formula; symmetry; case; expt.; functional; volume [Å³ per atom]
PTe₁₆Se₇O₅₆; Cm; -; -; HSE06+D3; 14.8
spinel ZnIn2O4; Fd-3m; -; -; r2SCAN meta-GGA; 12.7
Nb3GaSi; Cmmm; -; -; r2SCAN meta-GGA; 16.3
barium metaniobate; Pmma; -; BaNb2O6 (P21/c): volume = 13.86 Å³/atom (diffraction); r²SCANh; 13.9
Sc5Sb3; P63/mcm; -; -; r2SCAN meta-GGA; 22.9
TaMnGe; P6̄2m; -; -; r2SCAN meta-GGA; 15.0
La₂MgGeO₆; R3̄; -; -; r2SCAN meta-GGA; 11.7
HoGeSi; Cmcm; -; -; r2SCAN meta-GGA; 20.4
Na4TeO5; P-1; -; volume = 11.88 Å³/atom (diffraction); r2SCAN meta-GGA; 12.1
Y3Sb2Se; Immm; -; -; r2SCAN meta-GGA; 27.9
La₁₅Mo₈SbO₄₈; Cm; -; -; HSE06 hybrid DFT; 16.0
Gd3SnO; Pm-3m; -; -; r²SCAN+rVV10; 22.3
ThCu5Sn; Pnma; -; -; r2SCAN meta-GGA; 15.8
delafossite copper(I) gallium oxide; R3̄m; -; volume = 11.32 Å³/atom (diffraction); r²SCAN+rVV10; 10.8
BaPd₅Sn₃; Cmcm; NSP calculation; -; r2SCAN meta-GGA; 21.7
Th₃Sb₄; I4̄3d; -; volume = 29.51 Å³/atom (diffraction); r²SCAN+rVV10; 29.9
CdI2-type hafnium(IV) selenide; -; -; -; rev-vdW-DF2; 24.9
ScNi₃Si₂; Pmmn; -; -; r2SCAN meta-GGA; 13.0
CaNi₂Ge₂; I4/mmm; -; -; r2SCAN meta-GGA; 16.3
CdZn2O3; Cmc21; -; -; r2SCAN meta-GGA; 13.1
LiAlO2; Pna21; -; LiAlO2 (P41212): volume = 10.43 Å³/atom (345 K, diffraction); r2SCAN meta-GGA; 10.1
SrTi2O5; Pmmn; -; SrTi2O5 (Cmm2): volume = 24.65 Å³/atom (diffraction); r2SCAN meta-GGA; 13.7
NaInSn₂; P2₁2₁2₁; -; -; r²SCANh; 29.7
scandium sesquiselenide; Fddd; -; -; r²SCAN+rVV10; 23.8